DFT results

## YGaN2 (P-4m2)
GGA-PBEsol results
remark: without LO-TO splitting
highest Γ-point phonon frequency: 602 1/cm

## Ba$_{3}$Zn$_{2}$Cd (#164)
DFT-LDA results
D(E) averaged from about 0.4 eV below to about 0.4 eV above E$_{F}$: 0.801 states/eV per atom
Hill-averaged shear modulus G$_{H}$: 17.08 GPa
Young's modulus E in the Hill approximation: 42.72 GPa
max. Γ phonon freq. (computed cell): 106.4 1/cm
ΔE$_{mix}$ vs. Pm-3m BaCd and Pm-3m BaZn: 6.059 meV per atom
Poisson's ratio from the Hill-averaged bulk and shear moduli: 0.250

## GeSSe (#156), -1.5% uniaxial strain along [0001]
PBE+D3(BJ) results
K$_{0}$: 42 GPa

## Ga2InN3 (P3m1)
GW (G0W0 from PBE) results
calculated bandgap energy: 1.15 eV

## copper scandium oxide (#194), on the lattice of CuInO2
GGA-PBEsol results
calculated minimum direct energy gap: 2.348 eV
expt.: unstrained CuScO2 (3-layer polytype, R-3m): optical gap = 3.88 eV (powder, UV-vis absorption spectra)

## indium(I) chloride (#63)
DFT-LDA results
electron effective mass m*: 0.21 m0

## wurtzite boron phosphide, +3% uniaxial strain along [0001]
RPBE results
strain energy per atom: 13.49 meV per atom
uniaxial stress (tension positive): 11.79 GPa

## B1 calcium sulfide
GGA-PBE results
K$_{0}$: 57 GPa
expt.: bulk modulus = 64 GPa

## beta-Li3N (P63/mmc), +1.5% uniaxial strain along [1-100]
GGA-PBEsol results
Hill-averaged shear modulus G$_{H}$: 45.47 GPa
Young's modulus E in the Hill approximation: 110.9 GPa
strain energy per atom: 0.573 meV per atom
uniaxial stress (tension positive): 1.419 GPa
Poisson's ratio from the Hill-averaged bulk and shear moduli: 0.219

## β-silicon carbide, -2% uniaxial strain along [110]
DFT-LDA results
electron effective mass m*: 0.28 m0
expt.: unstrained SiC (3C, F-43m): electron mass = 0.32 m_e (conductivity)

## Ag (Fm-3m)
GGA-PBEsol results
K$_{0}$: 118 GPa
expt.: bulk modulus = 100.7 GPa (300 K)

## ordered Ba$_{0.75}$Sr$_{0.25}$O (#221)
DFT-LDA results
remark: doubtful: the cell and its end members may not have kept one structure
ΔE$_{mix}$ vs. Fm-3m SrO and Fm-3m BaO: 40.55 meV per atom